We ran LDA on NpRh2Ge2(100) (space group I4/mmm) (4.0 Å thick) and found that its electronic density of states near the Fermi level (within about 0.2 eV) is 2.361 states/eV per atom and its spin polarization P close to the Fermi level is 80.30 %.
When the (110) surface of BaSr4Ca8 (space group C2/m) (15.5 Å film) is calculated with optB88-vdW, the electronic density of states near the Fermi level (within about 0.2 eV) is 1.394 states/eV per atom.
We ran optB88-vdW on TaRh3(0001) (space group P6_3/mmc) (11.0 Å thick) and found that its electronic density of states near the Fermi level (within about 0.2 eV) is 1.124 states/eV per atom.
When CaY2Ag6(10-10) (space group P6/mmm) (14.0 Å thick) is calculated with r²SCAN+SOC, the electronic density of states near the Fermi level (within about 0.2 eV) is 0.688 states/eV per atom.
When the (10-10) surface of Sr6ZnBi2 (space group P-62m) (22.9 Å film) is calculated with HSE12 (remark: doubtful), the electronic density of states near the Fermi level (within about 0.2 eV) is 0.358 states/eV per atom.
When Ta2NiGe (space group P2_1/m) is calculated with HSE06, the electronic density of states near the Fermi level (within about 0.2 eV) is 0.541 states/eV per atom.
We ran PBEsol on the (110) surface of Zr2TiCu (space group P4/mmm) (6.5 Å film) and found that its electronic density of states near the Fermi level (within about 0.2 eV) is 1.515 states/eV per atom.
We ran PBEsol on TiTaSi(101) (space group P4/nmm) (9.6 Å thick) and found that its electronic density of states near the Fermi level (within about 0.2 eV) is 1.000 states/eV per atom.
We ran TM on the (100) surface of BaAu2InSn (space group I-4m2) (4.6 Å film) (remark: doubtful) and found that its electronic density of states near the Fermi level (within about 0.2 eV) is 0.614 states/eV per atom.
We ran PBEsol on PdAuSnSb(11-20) (space group P3m1) (6.3 Å thick) and found that its electronic density of states near the Fermi level (within about 0.2 eV) is 0.666 states/eV per atom.
We ran HSE06 on the (010) surface of Ca3Cu4Si2 (space group C2/m) (6.0 Å film) and found that its electronic density of states near the Fermi level (within about 0.2 eV) is 0.513 states/eV per atom.
When La3RhAg2In3(10-10) (space group P-62m) (6.5 Å thick) is calculated with HSE06 (remark: doubtful), the electronic density of states near the Fermi level (within about 0.2 eV) is 0.658 states/eV per atom.
We ran LDA on a 2D sheet of V2Sn3S10 (space group C2/m) (2L) and found that its electronic density of states near the Fermi level (within about 0.2 eV) is 0.435 states/eV per atom, its spin polarization P close to the Fermi level is 35.42 % and its largest local magnetic moment (spin contribution) is 0.825 Bohr magnetons.
When MgRh2Ni(100) (space group I-4m2) (7.5 Å thick) is calculated with vdW-DF, the electronic density of states near the Fermi level (within about 0.2 eV) is 1.273 states/eV per atom.
We ran r2SCAN on SrHg2In2(100) (space group I4/mmm) (6.9 Å thick) (remark: doubtful) and found that its electronic density of states near the Fermi level (within about 0.2 eV) is 0.636 states/eV per atom.
Experiment gives TmMn2Ge2 (I4/mmm) an ordered moment of 6.63 μB (polycrystal, for Tm, 2 K, neutron powder diffraction). When TmMn2Ge2 (space group I4/mmm) is calculated with HSE06, the electronic density of states near the Fermi level (within about 0.2 eV) is 0.353 states/eV per atom, the spin polarization P close to the Fermi level is -31.41 % and the largest local magnetic moment (spin contribution) is 3.589 Bohr magnetons.